Calculated properties

When spinel MgRh2O4 in Fd-3m, #227 (start: r²SCAN) is calculated with GW (G0W0 from r²SCAN), the theoretical band gap is 2.9 eV.
We ran r2SCAN on the Co9 Ga4 Nd1 (100) surface in I4/mcm, #140 and found that its surface energy is 1.8 J/m2.
We ran r2SCAN on a dilute Pd solute in PdAg24Sn7 in Imm2 (remark: with the Pd on Ag) and found that its heat of solution of the dopant is -0.71 eV, its heat of solution of the dopant at saturation is 0.30 eV, its change of volume by one atom of the dopant is -4.4 Å³ and its binding energy of the dopant with a vacancy is 0.03 eV.
When N4 Te1 Zn3 in Pmn21, #31 is calculated with r2SCAN, the bulk modulus is 150 GPa.
When Ca2 Ga2 O5 in Ima2, #46 is calculated with r²SCAN+rVV10, the volume is 12 Å³/atom.
When Ni1 Sc1 Sn1 in P-62m, #189 is calculated with r2SCAN, the theoretical band gap is 0.0 eV.
When the Ba1 O4 Tm2 (130) surface in Cmcm, #63 is calculated with r2SCAN (remark: 4f levels left out), the ionization energy is 4.1 eV.
When dehydrated natrolite (Na2Al2Si3O10) in C2, #5 is calculated with r2SCAN, the volume is 12 Å³/atom. Experiment gives it a volume of 12.96 Å³/atom (diffraction).
When the (010) surface of Ta3SnC in Cmcm is calculated with r2SCAN (remark: on (010), with the saddle 0.49 eV below the gas), the barrier to splitting gaseous NH3 in r2SCAN is 0.00 eV.
When the (0001) surface of HgGa2Se2 in R-3m is calculated with r²SCAN+rVV10, the semilocal electron affinity is 4.17 eV and the semilocal ionisation energy is 5.52 eV.
We ran r²SCAN+rVV10 on Hg1 Mg2 S4 Zn1 in I-42m, #121 and found that its bulk modulus is 65 GPa.
We ran r²SCAN+rVV10, with faces that a learned potential relaxed and DFT didn't on GaAlBi2 in I-42d and found that its formation energy of a 5 nm particle, from slabs that a learned potential relaxed and DFT didn't is 0.157 eV per atom.